DFT results

Zr3TiO8 (P-43m, cubic) was studied in GW (G0W0 from PBEsol), where its calculated band gap equals 5.34 eV.
Within PBE+D3, rocksalt lithium hydride is found to have a calculated band gap of 2.93 eV.
Within HSE06@PBE, WSeS (P-3m1) (-1.2% uniaxial strain along [1-100]) is found to have a calculated band gap of 1.31 eV. Experiment gives WSeS (P3m1) an optical gap of 1.84 eV (film, 1 layer, photoluminescence band centre).
Within HSE06, Ga2AlAs3 (P3m1) is found to have a calculated band gap of 1.50 eV.
SbInSe2Te (R3m, rhombohedral) was studied in LDA (remark: doubtful: the gap is so narrow that the bands may be crossed or inverted), where its calculated band gap equals 0.07 eV.
Within PBEsol, thallium monofluoride (Pm-3m, cubic) is found to have a calculated band gap of 1.06 eV.
Within HSE06@PBE, defect chalcopyrite ZnGa2S4 (I-4) (+2% biaxial strain in the (001) plane) is found to have a calculated band gap of 3.31 eV.
Within HSE06, Cs2LiSbI6 (Fm-3m, cubic) (at a pressure of 3 GPa) is found to have a calculated band gap of 2.07 eV.
Within LDA, wurtzite magnesium telluride (P63mc, hexagonal) ((0001) in-plane biaxial strain of -4.5%, no out-of-plane cell relaxation) is found to have a calculated band gap of 2.77 eV. As measured, unstrained MgTe (β, wurtzite, P63mc) has a band gap of 3.49 eV (direct).
Ba3Zr2TiO9 (P4/mmm, tetragonal) was studied in r2SCAN, where its calculated band gap equals 2.24 eV.
Ga2AlN3 (P63mc, hexagonal) (sheared by +3.38% between the [0001] and [11-20] axes) was studied in WC, where its calculated band gap equals 2.40 eV. In experiments on Ga2AlN3 (alloy, P63mc), the band gap is 4.09 eV (film, photoluminescence peak).
Within PBEsol, Li3SnC2 (Imm2, orthorhombic) (at a pressure of 8 GPa) is found to have a calculated band gap of 0.00 eV.
V6SnSb (Pm-3, cubic) ((110) in-plane biaxial strain of +2%, no out-of-plane cell relaxation) was studied in PBE, where its calculated band gap equals 0.00 eV.
Within PBEsol+D3(BJ), Cu2ZnSnSSe3 (Cm, monoclinic) (+3% (001) biaxial strain) is found to have a calculated band gap of 0.00 eV. In the lab, Cu2ZnSn(S0.25Se0.75)4 (alloy, kesterite, I-4) shows an optical gap of 1.1 eV (film, solar cell absorber, S/(S+Se) ratio by EDS, external quantum efficiency).
H2CdO2 (Cm, monoclinic) (+2% uniaxial deformation along [100]) was studied in PBEsol, where its calculated band gap equals 1.53 eV. As measured, H2CdO2 (P-3m1) has a band gap of 4.45 eV (nanostructure, 40 nm, optical absorption).
Ga2PAs (R-3m) (on the lattice of Al2PAs) was studied in r2SCAN, where its calculated band gap equals 0.00 eV. As measured, unstrained Ga2PAs (alloy, F-43m) has a band gap of 2.0 eV (300 K).
A two-dimensional (2D) nanosheet of TaWTe4 was studied in r2SCAN, where its calculated band gap equals 0.00 eV.
Within optB88-vdW, In4NPAs2 (P-42m, tetragonal) (at a pressure of 1 GPa) is found to have a calculated band gap of 0.00 eV.
NaLiTaNbO6 (R3) was studied in RPBE, where its calculated band gap equals 3.23 eV.
YGaAl2N4 (P3m1) (-1% uniaxial strain along [0001]) was studied in GW (G0W0 from PBE), where its calculated band gap equals 3.05 eV.
KTlO2 (R-3m, rhombohedral) was studied in PBE, where its calculated band gap equals 0.86 eV.
Within LDA, Pb2HfTiO6 (P4/mmm, tetragonal) (at a pressure of 3 GPa) is found to have a calculated band gap of 1.63 eV.
Within optB88-vdW, YIn2AlN4 (I4/mmm, tetragonal) (at a pressure of 8 GPa) is found to have a calculated band gap of 0.41 eV.
Within HSE03, marcasite-type osmium diphosphide is found to have a calculated band gap of 1.27 eV. As measured, it has an optical gap of 1.2 eV (at 300 K, by optical reflectance, on a polycrystal).
MnPt3 (Pm-3m, cubic) (at the lattice parameters of MnCo3) was studied in PBE, where its calculated band gap equals 0.00 eV.
dilithium oxide (Fm-3m, cubic) was studied in HSE06@PBE, where its calculated band gap equals 6.68 eV. As measured, it has an optical gap of 6.6 eV (optical absorption).
ScZn2Te3Cl (P-6m2, hexagonal) was studied in r2SCAN, where its calculated band gap equals 0.32 eV.
ilmenite-type silver metaantimonate was studied in r2SCAN (remark: doubtful), where its calculated band gap equals 0.56 eV. Experiment gives it a band gap of 2.5 eV (ilmenite, ceramic, 300 K, spectroscopic ellipsometry).
FeNi2Sn3 (Cmmm, orthorhombic) was studied in r2SCAN, where its calculated band gap equals 0.00 eV.
fluorite-type CoSi2 (Fm-3m) (-1% biaxial strain in the (001) plane) was studied in revPBE, where its calculated band gap equals 0.00 eV.
tetragonal potassium metaniobate was studied in PBE+D3(BJ), where its calculated band gap equals 1.61 eV.
vacancy-ordered double perovskite cesium hexaiodoplatinate(IV) was studied in LDA+SOC, where its calculated band gap equals 0.31 eV. In the lab, it shows an optical gap of 1.3 eV (powder, UV-vis-NIR with integrating sphere).